In the lab, unstrained MgO (Fm-3m) shows a band gap of 7.8 eV. HSE06@PBE predicts that wurtzite MgO (+2.4% uniaxial deformation along [0001]) has a computed band-gap energy of 5.13 eV.

rev-vdW-DF2 gives Ge₂HfZrO₆ in R3m (at a pressure of 6 GPa) a computed band-gap energy of 3.58 eV.

PBE0 gives SnGe4Si in P3m1 (-0.75% biaxial strain in the (11-20) plane) a computed band-gap energy of 0.00 eV.

revPBE predicts that Zr₂PbBaO₆ in P4/mmm (-3% uniaxial deformation along [110]) has a computed band-gap energy of 3.04 eV.

GGA-PBEsol gives Mg₂Ag₂CS in P4mm a computed band-gap energy of 0.36 eV.

HSE predicts that Ti₂ZrHfO₈ in Cmm2 (+1% uniaxial deformation along [100]) has a computed band-gap energy of 3.89 eV.

Measurements on Mo2S3Se (alloy, P63/mmc) find an optical gap of 1.79 eV (1 layer, photoluminescence). HSE06@PBE gives Mo2S3Se in Pmn21 a computed band-gap energy of 1.23 eV.

GGA-PBE gives AlTlTiAs₂ in P-4m2 a computed band-gap energy of 0.00 eV.

GW (G0W0 from PBE) gives Cd₄SSeTe₂ in P3m1 (-1% uniaxial deformation along [0001]) a computed band-gap energy of 0.77 eV.

PW91 predicts that SnSi₅C₆ in P3m1 has a computed band-gap energy of 0.81 eV.

GGA-PBEsol gives VTa₃O₁₀ in Amm2 (-1.6% (001) biaxial strain) a computed band-gap energy of 2.02 eV.

GGA-PBE predicts that ZnCuCdTe₃ in Imm2 (+1% [010] uniaxial strain, lateral dimensions fixed) has a computed band-gap energy of 0.00 eV.